Calculations on MnFe5Al6 (P4/mmm) with DFT (PBEsol) yield a volume per atom of 11.8 Å^3/atom.
Calculations on Al2CuNSe2 (I-4m2, No. 119) with DFT (r2SCAN) yield a volume per atom of 17.0 Å^3/atom.
Calculations on Ga4NP3 (P3m1, No. 156) with DFT (r2SCAN) yield a volume per atom of 18.0 Å^3/atom.
Calculations on Ga4Co5Mn (P4/mmm, No. 123) with MACE-MPA-0 (machine-learned potential) yield a volume per atom of 11.9 Å^3/atom.
With EAM (force field), we obtain for AlAg2 (Cmmm, No. 65) (-1% uniaxial deformation along [010]) (remark: doubtful: it relaxed to a cell whose proportions differ from the given one's by over 8%) a volume per atom of 16.8 Å^3/atom.
Calculations on VO2 (vanadium dioxide) (Pbcn, No. 60) with DFT (PBEsol) yield a volume per atom of 9.5 Å^3/atom. In experiments on VO2 (P21/c), the volume is 9.79 Å³/atom (diffraction).
With DFT (PBEsol), we obtain for Mo2RuSiN2 (P4mm, No. 99) a volume per atom of 11.2 Å^3/atom.
Calculations on C6H14N4O4Te2 (P-1, No. 2) with rVV10 yield a volume per atom of 11.6 Å^3/atom.
With hybrid DFT (HSE06), we obtain for Pb3CdSe4 (I-42m, No. 121) a volume per atom of 37.2 Å^3/atom.
Calculations on ordered Hg0.125Mg0.875S0.75Se0.25 (P3m1, No. 156) with r2SCAN-L yield a volume per atom of 23.7 Å^3/atom.
With DFT (r2SCAN), we obtain for Pt5W (P4/mmm, No. 123) (pressure: 15 GPa) a volume per atom of 14.7 Å^3/atom.
With GFN1-xTB (tight binding), we obtain for Ti8Si2C3N (Cm, No. 8) a volume per atom of 12.2 Å^3/atom.
With DFT (PBEsol), we obtain for Ta3W2Nb3 (Imm2) (at 4 GPa) a volume per atom of 16.7 Å^3/atom.
With PET-OMAD-S (machine-learned potential), we obtain for zinc-blende GaSb (F-43m) a volume per atom of 28.5 Å^3/atom.
Calculations on PtCoFe9Mn (P4mm, No. 99) with DFT (r2SCAN) yield a volume per atom of 12.2 Å^3/atom.
With HSE06+D3, we obtain for TiZrHfSe6 (Cm, No. 8) a volume per atom of 24.5 Å^3/atom.
With SOGGA, we obtain for NiMo4Ru (P3m1, No. 156) (pressure: 10 GPa) a volume per atom of 13.8 Å^3/atom.
With DFT (PBEsol), we obtain for Sn3Sb2Se6 (P-31m, No. 162) a volume per atom of 27.8 Å^3/atom.
Calculations on Ta2Al3 (Cmcm) (at 10 GPa) with DFT (r2SCAN) yield a volume per atom of 15.3 Å^3/atom.
Calculations on Co14PtFe (Amm2, No. 38) with DFT (r2SCAN) yield a volume per atom of 11.2 Å^3/atom.
With r2SCAN+D3(BJ), we obtain for GeCl2Br2 (C2/c) (at 1.5 GPa) a volume per atom of 27.6 Å^3/atom.
Calculations on ordered In0.25Ga0.75S (R3m, No. 160) with r2SCAN+D3(BJ) yield a volume per atom of 22.7 Å^3/atom.
Calculations on BiInO3 (bismuth indate) (Pnma, No. 62) with SevenNet-l3i5 (machine-learned potential) yield a volume per atom of 14.2 Å^3/atom. Experimentally, it has a volume of 13.99 Å³/atom (diffraction).
With rVV10, we obtain for UO2Br (Cmcm, No. 63) (+1.6% uniaxial deformation along [100]) a volume per atom of 21.4 Å^3/atom. In the lab, unstrained UO2Br (Cmcm) shows a volume of 20.63 Å³/atom (diffraction).
With DFT (r2SCAN), we obtain for Ni4Pt (Immm, No. 71) a volume per atom of 11.7 Å^3/atom.
Calculations on PbW3 (Pm-3n, No. 223) with DFT (PBEsol) yield a volume per atom of 17.0 Å^3/atom.
Calculations on Zn6AuRuSr2 (C2/m, No. 12) with PET-MAD-S 1.6 (machine-learned potential) (remark: doubtful) yield a volume per atom of 22.0 Å^3/atom.
Calculations on IrLi2AgH6 (P-3m1, No. 164) with AM05 yield a volume per atom of 10.5 Å^3/atom.
With SevenNet-l3i5 (machine-learned potential), we obtain for Cd5SSeTe3 (R3m) (R3m order with 29% unlike pairs) a volume per atom of 32.9 Å^3/atom.
With MS1, we obtain for Ti2Cd (P63/mmc) a volume per atom of 18.5 Å^3/atom. Experimentally, Ti2Cd (I4/mmm) has a volume of 18.36 Å³/atom (diffraction).
With PET-OMat-S (machine-learned potential), we obtain for InKS2 (Pna21, No. 33) a volume per atom of 29.8 Å^3/atom. Experiment gives InKS2 (C2/c) a volume of 27.91 Å³/atom (diffraction).
With SevenNet-0 (machine-learned potential), we obtain for TlCs2As (Amm2, No. 38) (remark: doubtful: it relaxed to a cell whose proportions differ from the given one's by over 8%) a volume per atom of 45.2 Å^3/atom.